Formula  Space group  Case  observed  Method  Result
CaHfSb  P4/nmm  -  -  PET-OMAD-S (machine-learned potential)  elastic tensor component C44 30.13 GPa; isotropic Poisson ratio (VRH) 0.279; longitudinal sound speed in the polycrystalline material 3.722 km s⁻¹; transverse sound velocity vt of the polycrystalline aggregate 2.060 km s⁻¹; ΘD (elastic) 232.6 K
Pb1 Se2 Te3 Zn4  C2/m, No. 12  -  -  DFT (r2SCAN)  frequency of the lowest Γ-point optical mode (negative values denote imaginary frequencies) -77.98 1/cm
Cu1 Lu1 O1 Te1  P4/nmm, No. 129  -  -  r2SCAN+D3(BJ)-ATM  conduction-band effective mass 1.01 m_0
Ge2 S1 Se3  Cm, No. 8  -2.4% (001) biaxial strain  -  MVS  theoretical Eg^dir 1.840 eV
C40 vanadium disilicide  -  -  volume 12.82 Å³/atom (diffraction)  DFT (r2SCAN)  volume per atom 12.5 Å3/atom
TaVAl intermetallic  Imma, No. 74  -  -  r2SCAN+SOC  D(E) averaged from about 0.4 eV below to about 0.4 eV above EF 0.756 states/eV per atom
Ca2Ga4SO7  R3m  -  -  SevenNet-0 (machine-learned potential)  frequency of the lowest Γ-point optical mode (negative values denote imaginary frequencies) -50.22 1/cm
hafnium orthosilicate (HfSiO4)  I41/amd, No. 141  -2% (110) biaxial strain  -  SevenNet-l3i5 (machine-learned potential)  E_strain 8.794 meV/atom; ⟨σ∥⟩ (tension positive) -6.455 GPa